First-principles data

With Meep, on r2SCAN with the gap of HSE06, we obtain for orthorhombic aluminium molybdate (gap: HSE06, wavelength: 200, period: 100, width: 30, height: 150) a wire-grid extinction ratio at 200 nm of 36.2 dB and a wire-grid transmittance at 200 nm of 27 %.
With r2SCAN+DMFT at 600 K with no U on the anions, we obtain for Ca₂O₃V in P3̄m1, trigonal a photon energy at which an insulator's absorption reaches 5 per μm by DMFT of 3.2 eV, a solar absorptance of a 200 nm film by DMFT of 6.8 %, an absorption coefficient at 633 nm by DMFT of 0.0 per μm, a reflectance at 633 nm by DMFT of 13 % and a gap of the paramagnet in DMFT's optics of 2.2 eV.
With r²SCAN, we obtain for B₃C₄Lu₄ in C2/m, monoclinic a density of 9.40 g/cm³, an energy above competing phases of -14 meV/atom, a cohesive energy of 6.68 eV/atom and a states at Fermi level of 0.16 per eV per atom.
With HSE06, we obtain for potassium tetracyanothallate(III) in I4₁/a, tetragonal a calculated band gap of 7.08 eV.
Calculations on potassium metaplumbate in P6₃/mcm, hexagonal (temperature: 300, mass of: K, mass: 133.0) with Boltzmann equation in r2SCAN, with K's mass set to 133 yield a share of the lattice thermal conductivity that is tunnelling between modes at 300 K by the Boltzmann equation in r2SCAN, with one element's mass changed of 9.45 %, a share of the heat-carrying phonons' scattering that is by four-phonon collisions at 300 K by the Boltzmann equation in r2SCAN, with one element's mass changed of 11.2 %, a free path beyond which half of the heat is carried at 300 K by the Boltzmann equation in r2SCAN, with one element's mass changed of 20.9 nm, a lattice thermal conductivity along a at 300 K by the Boltzmann equation in r2SCAN, with one element's mass changed of 3.37 W/(m K), a lattice thermal conductivity along b at 300 K by the Boltzmann equation in r2SCAN, with one element's mass changed of 3.37 W/(m K) and a lattice thermal conductivity along c at 300 K by the Boltzmann equation in r2SCAN, with one element's mass changed of 2.21 W/(m K).
Calculations on CaLiSb in Pnma, orthorhombic with r2SCANh yield a calculated least direct gap of 1.41 eV, a calculated band gap with spin-orbit coupling of 1.26 eV, a density of 3.80 g/cm³ and an energy above competing phases of -86 meV/atom.
Calculations on Ga2S3 in P-3m1 with HSE06+D3 yield a volume of 19.6 Å³/atom. Measurements on Ga2S3 (Cc) find a volume of 21.34 Å³/atom (294 K, diffraction).
Calculations on InMo3Se3 in P63/m with r2SCAN+rVV10, with independent particles yield a film's extinction coefficient k at 193 nm of 2.39 and a film's refractive index n at 193 nm of 1.21.
With r2SCAN+U, we obtain for NiP2O6 in C2/c a free path beyond which half of the heat is carried at 300 K by the Boltzmann equation in r2SCAN+U of 19.4 nm and a share of the heat-carrying phonons' scattering that is by four-phonon collisions at 300 K by the Boltzmann equation in r2SCAN+U of 23.9 %.
With r²SCAN, we obtain for CdCu₂Zr in Fm3̄m, cubic a formation energy of -0.17 eV/atom.
With r²SCAN, we obtain for Ba₂NaO in Cmme, orthorhombic a shear modulus of 5 GPa and a Young's modulus of 14 GPa.
Calculations on ilmenite magnesium titanium trioxide with r2SCAN with the gap of HSE06, with independent particles yield a film's extinction coefficient k at 532 nm of 0.00 and a film's refractive index n at 532 nm of 2.10.
With r²SCAN, we obtain for the (112) face of CrHgO₆Te in C2/c, monoclinic an ionization potential of 6.49 eV.
With r²SCAN, we obtain for O₆Pt₃Sr in Cmmm, orthorhombic a bulk modulus of 201 GPa.
With anisotropic Eliashberg theory in r2SCAN, we obtain for GeInO₂ in R3m, rhombohedral a superconducting temperature by anisotropic Eliashberg theory in r2SCAN, with any correction for spin-orbit coupling of 10.3 K.
With r2SCAN, from the Fermi surface, we obtain for As₂Rb₅Sb₂ in C2/m, monoclinic a mean plasma frequency of 1.06 eV.
With r2SCAN+D4, we obtain for rhombohedral diarsenic tritelluride a formation energy of 0.02 eV/atom. In experiments on As2Te3 (monoclinic, C2/m), the formation enthalpy is -37.7 kJ/mol (298.15 K).
With r2SCAN+U, we obtain for Li2NiO2F in C2/m (temperature: 300, grain: 50) a share of the heat-carrying phonons' scattering that is by four-phonon collisions at 300 K by the Boltzmann equation in r2SCAN+U of 19.0 %, a free path beyond which half of the heat is carried at 300 K by the Boltzmann equation in r2SCAN+U of 10.2 nm and a share of the lattice thermal conductivity in r2SCAN+U at 300 K that is left in grains of 50 nm of 74.1 %.
With r²SCAN, we obtain for the (310) face of BeTa₂ in I4/mcm, tetragonal a surface energy of 2.95 J/m2.
Calculations on monocalcium silicate in Pbca, orthorhombic with r²SCAN yield a highest vibration at Γ, without the longitudinal shift of 1147 cm⁻¹, a share of the strongest infrared line between 770 and 1250 cm⁻¹ in the strength of all of 12 %, a strength of the strongest infrared line between 770 and 1250 cm⁻¹ of 414 km/mol per formula unit and a strength per volume of all the infrared lines between 770 and 1250 cm⁻¹ of 31.85 km/mol per Å³.
With r²SCAN, we obtain for FePd₆Ta in P4/mmm, tetragonal a largest atomic moment of 3.60 μB, a magnetisation of 0.00 T, a size of the spin polarisation at Fermi level of 0.00 % and a lead of parallel spins over the best other order of -42 meV per magnetic atom.
With r²SCAN, we obtain for Cu₂In₂SSe₃ in C2, monoclinic a lattice thermal conductivity along a at 300 K by the Boltzmann equation in r2SCAN of 6.63 W/(m K), a lattice thermal conductivity along b at 300 K by the Boltzmann equation in r2SCAN of 6.01 W/(m K), a lattice thermal conductivity along c at 300 K by the Boltzmann equation in r2SCAN of 6.33 W/(m K), a free path beyond which half of the heat is carried at 300 K by the Boltzmann equation in r2SCAN of 265.5 nm, a mean lattice thermal conductivity with one isotope of each element at 300 K by the Boltzmann equation in r2SCAN of 6.38 W/(m K) and a share of the heat-carrying phonons' scattering that is by four-phonon collisions at 300 K by the Boltzmann equation in r2SCAN of 16.9 %.
With PBE0, we obtain for α-SrSiO3 in C2/c a formation energy of -3.15 eV/atom. In the lab, SrSiO3 (C2/c) shows a formation enthalpy of -1601 kJ/mol (298 K).
With r2SCAN+rVV10, we obtain for the (104) face of Ag₂LaSb₂ in P4/nmm, tetragonal (remark: perhaps lowered by a distortion) a surface energy of 0.60 J/m2.
With r2SCAN's bands fitted to HSE06's (with spin-orbit coupling), we obtain for KSn in I41/acd a band gap of the bands used, in HSE06 with spin-orbit coupling of 1.20 eV.
With r²SCAN, we obtain for RhSnTh in P6̄2m, hexagonal a formation energy of -0.98 eV/atom.
With PBEsol, we obtain for Ba₃In₅Pd₆ in Immm, orthorhombic a logarithmic mean energy of the phonons that couple of 7.9 meV, a London penetration depth without defects of 66 nm, a coherence length without defects of 1004 nm and a product of λ and the phonons' mean square energy of 49 meV².
Calculations on Hf₃Si₂ in P4/mbm, tetragonal with Eliashberg theory (on r2SCAN's linear response, with PBEsol's spin-orbit correction) yield a Sommerfeld coefficient γ in r2SCAN, with any correction for spin-orbit coupling of 11.11 mJ/(mol K²), a superconducting temperature by anisotropic Eliashberg theory in r2SCAN, with any correction for spin-orbit coupling of 0.4 K, an electron-phonon coupling λ of 0.39, a superconducting temperature by isotropic Eliashberg theory of 0.3 K, a London penetration depth without defects in r2SCAN, with any correction for spin-orbit coupling of 68 nm and a coherence length without defects in r2SCAN, with any correction for spin-orbit coupling of 1193 nm.
With HSE06, we obtain for double perovskite barium indium tantalate a lattice thermal conductivity in its best direction at 300 K by the Boltzmann equation in HSE06 of 5.56 W/(m K).
With r2SCAN+rVV10, we obtain for Sn₃SrTe₄ in R3̄m, rhombohedral a calculated band gap of 0.61 eV.
Calculations on yttrium orthoscandate in Pnma, orthorhombic with HSE06 yield a calculated band gap of 6.37 eV. Experiment gives YScO3 (amorphous) a band gap of 6.0 eV (film).
With r2SCAN+rVV10, we obtain for wittichenite-type Cu₃S₃Sb a formation energy of -0.27 eV/atom. Experimentally, Cu3S3Sb (P21/c) has a formation enthalpy of -0.3243 eV/atom (powder, 298 K, EMF with a Cu+ solid electrolyte).